First-principles data

At the PET-OMat-S (machine-learned potential) level, Hf₄SeTe₃ (#5) shows an average volume per atom of 22.6 Å³ per atom. According to DFT (PBEsol), CsCd4PAs2 (P4/mmm) has an average volume per atom of 26.2 Å³ per atom. At the r2SCAN meta-GGA level, GaInO₃ (#169) shows an average volume per atom of 15.9 Å³ per atom. In the lab, GaInO3 (P63/mmc) shows a volume of 11.42 Å³/atom (diffraction). At the MACE-MPA-0+D3(BJ) (machine-learned potential) level, Cl₄Cu₂KLi (#23) shows an average volume per atom of 23.1 Å³ per atom. At the r2SCAN meta-GGA level, B₂Ni₃Pd (#42) shows an average volume per atom of 9.4 Å³ per atom. At the HSE06 hybrid DFT level, CoGe₂NiTi₂ (#26) shows an average volume per atom of 13.5 Å³ per atom. According to SOGGA11, SrYAuS3 (P21/m) has an average volume per atom of 24.2 Å³ per atom. According to DFT-LDA, O₃Se₅Zn₄ (#215) has an average volume per atom of 16.4 Å³ per atom. According to EAM (force field), MgAg2Cu (I-4m2) has an average volume per atom of 17.0 Å³ per atom. According to r²SCAN+D3(BJ)-ATM, Ag₂CaSr (#123) has an average volume per atom of 26.7 Å³ per atom. According to DFT (PBEsol), AlCuPtTi₂ (#38) has an average volume per atom of 14.4 Å³ per atom. At the DFT (PBEsol) level, C₂GaHf₄Te (#38) shows an average volume per atom of 16.5 Å³ per atom. According to vdW-DF3-opt2, Ge₄Pt₂Ta₃Zr (#8) has an average volume per atom of 16.8 Å³ per atom. At the HSE06 hybrid DFT level, Pb₂SSnTe₂ (#156) shows an average volume per atom of 31.1 Å³ per atom. According to DFT (PBEsol), Co₇Cu₃ (#38) has an average volume per atom of 10.6 Å³ per atom. According to SevenNet-0 (machine-learned potential), CO₂Zr₆ (#162) has an average volume per atom of 16.6 Å³ per atom. According to DFT (PBEsol), MgMnSe₆Zn₄ (#174) has an average volume per atom of 22.4 Å³ per atom. At the r2SCAN meta-GGA level, NNb₃O₂ (#123) shows an average volume per atom of 12.5 Å³ per atom. At the DFT (PBEsol) level, Ag₅Cu₃ (#25) shows an average volume per atom of 14.7 Å³ per atom. According to HSE06 hybrid DFT, Pb₂Rh (#140) has an average volume per atom of 21.8 Å³ per atom. When it is measured, the volume is 21.64 Å³/atom (diffraction). At the r²SCAN+D3(BJ) level, HfZrMoS6 (P312) shows an average volume per atom of 20.5 Å³ per atom. At the DFT (PBEsol) level, GaIr₃Y₂ (#194) shows an average volume per atom of 17.5 Å³ per atom. According to r2SCAN meta-GGA, AlGaInN₂P (#5) has an average volume per atom of 15.2 Å³ per atom. At the MACE-MPA-0 (machine-learned potential) level, Pt5NiCu4 (P4/mmm) shows an average volume per atom of 13.8 Å³ per atom.